First-principles data

## tetragonal cobalt palladium silicide CoPdSi (P4/nmm)
r2SCAN meta-GGA results
calculated band gap: 0.00 eV

## VWO5 (P4/n)
HSE06 hybrid DFT results
calculated band gap: 2.70 eV

## SrMnGe (P4/nmm), (100) surface, 9.9 Å film
HSE06 hybrid DFT results
calculated band gap: 0.00 eV

## rhombohedral Bi₂Se₂Te (R3m), 2D sheet, 2 layers
HSE06+D3 results
calculated band gap: 0.86 eV
experimental value: bulk Bi2Se2Te (alloy, R-3m): band gap = 0.25 eV (ARPES at 10-80 K)

## hexagonal AsC₂Hf₄Se (P6̄m2)
DFT (PBEsol) results
calculated band gap: 0.00 eV

## monoclinic yttrium indium selenide YInSe₃ (P2₁/m), (010) facet, 4.1 Å film
GW (G0W0 from PBE) results
calculated band gap: 3.78 eV

## orthorhombic Cd₄STe₄Zn (Imm2), (100) facet, 4.4 Å film
HSE06 hybrid DFT results
calculated band gap: 2.42 eV

## AlB2 (P6/mmm), (10-11) surface, 18.3 Å film
HISS results
calculated band gap: 0.00 eV

## orthorhombic intermetallic TiRh₆Al₅ (Cmmm), (010) facet, 6.3 Å film
DFT (PBEsol) results
calculated band gap: 0.00 eV

## Mg6CuZn (I4/mmm), (100) surface, 6.6 Å film
HSE06 hybrid DFT results
calculated band gap: 0.00 eV

## HfZr3N2 (Amm2), (010) surface, 7.6 Å film
HSEsol results
calculated band gap: 0.00 eV

## rhombohedral intermetallic Sr₇CaRu₄Ga₄ (R3m)
r2SCAN meta-GGA results
calculated band gap: 0.00 eV

## tetragonal barium ruthenium arsenide BaRuAs (P4/nmm)
DFT (PBEsol) results
calculated band gap: 0.00 eV

## monoclinic intermetallic Y₄CoAg (C2/c), (010) facet, 12.1 Å film
HSE06 hybrid DFT results
calculated band gap: 0.00 eV

## orthorhombic copper bismuth sulfide CuBiS₂ (Fdd2), (010) facet, 9.7 Å film
DFT (PBEsol) results
remark: doubtful: the cells may differ in a second way, such as a distortion that only some of them made, so their differences needn't come from the stated change
calculated band gap: 0.50 eV
experimental value: bulk CuBiS2 (Pnma): band gap = 1.65 eV (approximate value)

## Sn2ZrF8 (C2/m)
HSE06 hybrid DFT results
calculated band gap: 4.95 eV